Computed values

Calculations on pyrite-type iridium oxide with PBEsol yield a DOS within ~0.4 eV of E_F of 0.612 states/eV per atom, a G_Hill of 153.6 GPa, an isotropic Young's modulus in the Voigt–Reuss–Hill (VRH) scheme of 398.4 GPa, an energy difference ΔE vs. the rutile-type polymorph of 74.36 meV per atom, a Poisson's ratio (Hill) of 0.297 and a polycrystalline P-wave velocity of 6.412 km/s.
With r2SCANh, we obtain for betaII-lithium orthovanadate a theoretical bandgap of 5.3 eV. When it is measured, the optical gap is 3.87 eV (single crystal, UV-visible transmission edge).
With HSE06, we obtain for an ultrathin sheet of Si2AsP (in-plane ε_xx = ε_yy = +1%) a theoretical bandgap of 2.5 eV.
Calculations on Sc2H3Br3 (R32, no. 155) with vdW-DF-cx (remark: without LO-TO splitting) yield a highest phonon wavenumber at q = 0 (without LO–TO splitting) of 1484 cm-1.
With PET-OMAD-S (machine-learned potential), we obtain for SrAg4AsSb (R3m, no. 160) (-1.6% [0001] uniaxial strain) a volume per atom of 21 Å3/atom.
Calculations on Sr2NBr (R-3m) with SevenNet-0 (machine-learned potential) yield a ΔE_f of -1.4 eV atom⁻¹.
Calculations on lead zirconate (PbZrO3) (Amm2, no. 38) ((001)-plane biaxial strain: -2%) with PBE yield a maximum distance from Zr to its first-shell neighbors of 2.252 angstrom and a perpendicular strain ε_⊥ along the (001) normal of 1.922 %.
With MACE-MPA-0 (machine-learned potential), we obtain for FeIrNi2 (Pmm2, no. 25) (+1% [010] uniaxial strain) a strain energy of 0.822 meV per atom and a stress along the uniaxial loading direction (positive for tension) of 2.165 GPa.
Calculations on PdCo (R-3m, no. 166) ((0001)-plane biaxial strain: -2.25%, cell clamped out of plane) with MEAM (force field) (remark: not the ground state) yield a strain energy of 24.23 meV per atom and an average in-plane stress (tensile positive) of -14.02 GPa.
Calculations on CaMgOS (R3m, no. 160) (under 7.5 GPa pressure) with HSE06@PBE yield a theoretical bandgap of 3.5 eV.
With r2SCAN+D3(BJ)-ATM, we obtain for Sr2HfSnO6 (Fm-3m) (on the lattice of Sr2HfGeO6) a frequency of the lowest Γ-point optical mode (negative values denote imaginary frequencies) of -208.6 cm-1, a mean electronic dielectric constant ε_∞ of 3.850, a mean long-wavelength refractive index of 1.962 and a birefringence Δn (n_e − n_o) of 0.000.
With PBE+D3, we obtain for Na4PNCl2 (P3m1) (remark: doubtful: it includes the strain energy of another functional's geometry) a ΔE_f of -1.0 eV atom⁻¹.
With MACE-MPA-0 (machine-learned potential), we obtain for ZnAl2SiO6 (I4/m, no. 87) a ΔE_f of -2.1 eV atom⁻¹.
Calculations on titanium monosilicide (TiSi) (R-3m, no. 166) with PET-MAD-S 1.6 (machine-learned potential) (remark: doubtful: it relaxed to a cell whose proportions differ from the given one's by over 8%) yield a volume per atom of 15 Å3/atom.
With LDA, we obtain for Sr2TiRuO6 (P4/mmm, no. 123) (+4.5% shear deformation between [100] and [001]) a DOS within ~0.2 eV of E_F of 0.389 states/eV per atom and a maximum spin magnetic moment on a single atom of 0.001 Bohr magnetons.
With HSE06@PBE, we obtain for WMo3S8 (Pmm2, no. 25) ((010)-plane biaxial strain: +1%) a theoretical direct band gap of 1.979 eV.
Calculations on CaGa (Cmcm, no. 63) (in the CaSi lattice) with PBE yield a DOS within ~0.2 eV of E_F of 0.701 states/eV per atom, an isotropically averaged Drude plasma energy of 4.014 eV and a ρ_0λ averaged over transport directions of 14.89 10⁻¹⁶ Ω m².
With r²SCAN, we obtain for GaAl6N7 (R3m, no. 160) (under 10 GPa pressure) an effective mass of electrons of 0.38 m_0.
Calculations on tetragonal rutile tin dioxide (-0.8% [001] uniaxial strain) with optB88-vdW yield a volume per atom of 13 Å3/atom. Experiment gives unstrained SnO2 (P42/mnm) a volume of 11.91 Å³/atom (diffraction).
Calculations on MgSn5O6 (P4mm, no. 99) with r2SCAN+D3(BJ) yield a theoretical direct band gap of 1.775 eV.
With PBEsol, we obtain for Nb2SC (Imm2, no. 44) a density of states at the Fermi energy of 0.209 states/eV per atom and an avg. Fermi velocity v_F of 3.272 10⁵ m/s.
With LDA, we obtain for W2S3Se (P3m1, no. 156) a theoretical direct band gap of 1.434 eV.
Calculations on Ga2AlPAs2 (I-4m2, no. 119) with GW (G0W0 from PBEsol) yield a theoretical direct band gap of 1.869 eV.
With PBEsol, we obtain for B2 TiOs (Pm-3m) an elastic tensor component C44 of 125.9 GPa, a Poisson's ratio (Hill) of 0.276, a polycrystalline P-wave velocity of 5.781 km/s, a transverse elastic wave velocity in the polycrystal of 3.218 km/s and a θ_D from the mean sound velocity of 439.1 K.